## Bi1 Pb1 Tl2 in P4mm, #99, (110) surface
r2SCAN meta-GGA results
work function: 3.8 eV

## Ag7 Cd4 Cu1 S16 Si4 in I4̄, #82
r²SCANh results
net moment: 0.0 μB/atom

## low-temperature argyrodite Cu₈GeS₆
HSE06 hybrid DFT results
volume: 16 Å³/atom
expt.: volume = 16.15 Å³/atom (293 K, diffraction)

## B1 Bi3 O9 Te1 in P6₃, #173
r2SCAN meta-GGA results
bulk modulus: 70 GPa

## ZnSO4 in Pnma
HSE06 hybrid DFT results
calculated least direct gap: 6.32 eV

## Pt15 Si8 Zn1 in I4̄m2, #119
r2SCAN meta-GGA results
net moment: 0.0 μB/atom

## Ga2 Mg2 S4 Se1 in P3̄m1, #164, scheme: MBD-FI, parts: layers
HSE06 without dispersion (on r²SCAN+rVV10's structures) results
exfoliation energy in HSE06 without a dispersion term: -1.8 meV/Å²

## Cd3BeTe4 in I-42m
HSE06 hybrid DFT results
calculated band gap: 2.0 eV

## CrPSe3 in C2/m
r²SCAN+rVV10 results
density: 4.82 g/cm³
energy above competing phases: 22 meV/atom
cohesive energy: 3.53 eV/atom

## Cu1 In2 P1 S2 in I4̄m2, #119, neutral copper monovacancy
r²SCAN+rVV10 results
change of the net moment by a vacancy: 0.00 μB

## Mg6NiO8 in Fm-3m, N on O's site
the study of a defect (r²SCAN, against HSE06's band edges) results
defect's formation energy in mid-gap, under the growth that favours it: 5.17 eV
defect's formation energy in mid-gap on its cheapest site, under the growth that favours it: 5.17 eV

## Cr1 In1 Rh2 in Fm3̄m, #225
r2SCAN meta-GGA results
bulk modulus: 179 GPa

## Cd2 Mg1 Te4 Zn1 in I4̄, #82, (110) surface
r²SCAN+rVV10 results
surface energy: 0.4 J/m2

## BaAgSn3 in I4mm
r²SCAN+rVV10 results
volume: 28 Å³/atom

## B1 scandium antimonide
r²SCAN+rVV10 results
density: 5.50 g/cm³
cohesive energy: 4.64 eV/atom
states at Fermi level: 0.146 per eV per atom
expt.: cohesive energy = 774 kJ/mol (heats of formation)

## iron trialuminide in P4₂/mnm, #136, (111) surface
BEEF-vdW, on RPBE's structures results
adsorption energy of O by BEEF-vdW: -2.05 eV
adsorption energy of N by BEEF-vdW: -1.18 eV
adsorption energy of N less that of O by BEEF-vdW: 0.87 eV

## Ir1 Li1 O3 in R3c, #161
r2SCAN meta-GGA results
density: 8.55 g/cm³
cohesive energy: 4.70 eV/atom
states at Fermi level: 0.573 per eV per atom

## low-temperature La₂WO₆
r2SCAN meta-GGA results
shear modulus: 47 GPa
Young's modulus: 126 GPa

## Cu2InAlTe4 in I-4
r²SCAN+rVV10 results
volume: 28 Å³/atom

## KAgTe in Pnma
r²SCAN+rVV10 results
volume: 28 Å³/atom

## Ge2 La1 Mn1 in Cmcm, #63
r2SCAN meta-GGA results
calculated band gap: 0.0 eV

## Ce1 Ni3 Zn2 in P6/mmm, #191
r²SCAN+rVV10 results
volume: 15 Å³/atom

## Bi2 Pb5 S8 in P3̄m1, #164
r²SCAN+rVV10 results
net moment: 0.0 μB/atom

## N1 O1 Ti3 in R3c, #161, (112̄3) surface
the study of adsorption in HSE06 (starting from r²SCAN's structures) results
remark: on one of two sides that nearly tie
adsorption energy of H by HSE06: -1.12 eV